DFT results

## MgO4V2 (I4_1/amd, tetragonal), at 10 GPa
r2SCAN results
average volume per atom: 10.0 Å³/atom
experiment: MgO4V2 (Fd-3m) at ambient pressure: volume = 10.66 Å³/atom (diffraction)

## rock-salt indium arsenide
rSCAN results
average volume per atom: 23.0 Å³/atom
experiment: InAs (F-43m): volume = 27.79 Å³/atom (diffraction)

## C3Cr2Lu2 (C2/m, monoclinic), +1.6% biaxial strain in the (100) plane
PBEsol results
average volume per atom: 12.5 Å³/atom

## As2SSe2 (C2/m, monoclinic)
PET-OMAD-S+D3(BJ) (machine-learned potential) results
average volume per atom: 20.6 Å³/atom

## InAl3P3As (P3m1)
SCAN+rVV10 results
average volume per atom: 22.1 Å³/atom

## Co3Fe8MnPd4 (P4mm, tetragonal)
PBEsol results
average volume per atom: 12.0 Å³/atom

## S8Sn2TiV (P-3m1, trigonal)
rVV10 results
average volume per atom: 21.3 Å³/atom

## Fe3Ir2Ni6Pd (Pmm2, orthorhombic)
PET-OMat-S (machine-learned potential) results
average volume per atom: 12.2 Å³/atom

## Pb3SSe3Sn (I4mm, tetragonal)
r2SCAN results
average volume per atom: 28.5 Å³/atom

## C7H4BrNO (P21), at 2 GPa
r²SCAN+D3(BJ)-ATM results
average volume per atom: 10.3 Å³/atom
experiment: C7H4BrNO (P21) at ambient pressure: volume = 11.71 Å³/atom (100 K, diffraction)

## rhombohedral arsenic
HSE06+D3(BJ) results
average volume per atom: 20.2 Å³/atom
experiment: volume = 21.33 Å³/atom (78 K, diffraction)

## BiHKTl (P3m1, trigonal)
vdW-DF2 results
average volume per atom: 33.8 Å³/atom

## CrMo5 (C2/m, monoclinic), +1% uniaxial strain along [010]
r2SCAN results
average volume per atom: 15.1 Å³/atom

## Hg3MgSe3Te (P3m1, trigonal), +3% biaxial strain in the (11-20) plane
MS0 results
average volume per atom: 30.7 Å³/atom

## Al3GaN2P2 (P3m1, trigonal), +1.5% biaxial strain in the (11-20) plane
PBEsol results
average volume per atom: 15.5 Å³/atom

## post-aragonite calcium carbonate, at 2 GPa
r2SCAN results
average volume per atom: 10.3 Å³/atom
experiment: CaCO3 (R-3c) at ambient pressure: volume = 12.24 Å³/atom (diffraction)